DFT results

Experiment gives LaNbO4 (C2/c) an optical gap of 4.35 eV (from a fit that allows for excitons, at an unstated temperature, by diffuse reflectance, on a powder). When LaNbO4 (P-4m2) is calculated with HSE, the calculated E_gap is 2.78 eV.
Experimentally, unstrained NbC0.5 (alloy, orthorhombic) has a band gap of 0 eV (a metal, no gap). We ran GGA-PBEsol on Nb2C (P-3m1) (+0.8% biaxial strain in the (0001) plane) and found that its calculated E_gap is 0.00 eV.
We ran GGA-PBEsol on tetragonal PbTiO3 (-1.5% equibiaxial strain in (001)) and found that its calculated E_gap is 1.69 eV.
When In2GeHfO7 (Cm) is calculated with HSEsol, the calculated E_gap is 3.89 eV.
In the lab, GaP0.2As0.8 (alloy, F-43m) shows a band gap of 1.67 eV (polycrystal, 1e+17 carriers per cm³, 300 K, direct, electroreflectance). When Ga5PAs4 (I-4m2) (with the lattice vectors of Al5PAs4) is calculated with AM05, the calculated E_gap is 0.76 eV.
When ScGa (Pm-3m) is calculated with r²SCAN, the calculated E_gap is 0.00 eV.
We ran LDA (VWN) on α-LiAlO2 (R-3m) (at 3 GPa) and found that its calculated E_gap is 6.33 eV.
We ran DFT-LDA on Ge3Si3N8 (R3) (+2.25% biaxial strain in the (0001) plane, other dimensions held) and found that its calculated E_gap is 2.89 eV.
We ran GW (G0W0@PBE) on antifluorite Rb2Se (Fm-3m) (pressure: 4 GPa) and found that its calculated E_gap is 3.65 eV.
Measurements on BaF2 (Fm-3m) find a band gap of 10.6 eV. When cubic BaF2 (Fm-3m) is calculated with HSE06+SOC, the calculated E_gap is 8.58 eV.
We ran r²SCAN on Hf2Zr3Ti3Si8 (Pmm2) (pressure: 12 GPa) and found that its calculated E_gap is 0.00 eV.
We ran vdW-DF-cx on ZrTa2 (Fd-3m) and found that its calculated E_gap is 0.00 eV.
When CuScSe2 (I-42d) (with the lattice vectors of CuInSe2) is calculated with PBE+D2, the calculated E_gap is 1.11 eV.
When Co3NiSi8 (Cmmm) (uniaxially strained by +2% along [010]) is calculated with DFT-LDA, the calculated E_gap is 0.00 eV.
When BiSbSeTe2 (R3m) (+1.2% uniaxial strain along [0001]) is calculated with GLLB-SC, the calculated E_gap is 0.27 eV.
We ran HSE on a two-dimensional crystal of SrGeO2 and found that its calculated E_gap is 2.93 eV.
Experimentally, unstrained AuSn (B8_1, P63/mmc) has a band gap of 0 eV (a metal, no gap). When δ-AuSn (-4.5% (11-20) biaxial strain, out-of-plane dimension fixed) is calculated with GGA-PBEsol, the calculated E_gap is 0.00 eV.
We ran PBE0@PBE on HfZrS4 (P-3m1) (pressure: 1 GPa) and found that its calculated E_gap is 2.17 eV.
We ran r²SCAN on Mg3ZnS2Se2 (I4/mmm) and found that its calculated E_gap is 0.63 eV.
In experiments on Si0.5Ge0.5 (alloy, amorphous), the optical gap is 1.43 eV (film, hydrogenated a-Si,Ge:H, about 50 at.% Ge, magnetron sputtered, Tauc plot). When SiGe (Imm2) (-1.5% equibiaxial strain in (100)) is calculated with HSE06@PBE, the calculated E_gap is 0.86 eV.
When WCoNi2Si8 (P2/m) is calculated with MS2, the calculated E_gap is 0.00 eV.
When Ni2RuCuAl2 (P-4m2) is calculated with GGA-PBEsol, the calculated E_gap is 0.00 eV.
When Ru4IrCu3Al6 (Amm2) is calculated with rev-vdW-DF2, the calculated E_gap is 0.00 eV.
Experiment gives unstrained Na2In2GeS6 (Cc) a band gap of 3.17 eV (powder, 298 K, UV-vis diffuse reflectance). When Na2In2GeS6 (Cc) (uniaxially strained by +0.8% along [001]) is calculated with PBEsol+D3(BJ), the calculated E_gap is 2.28 eV.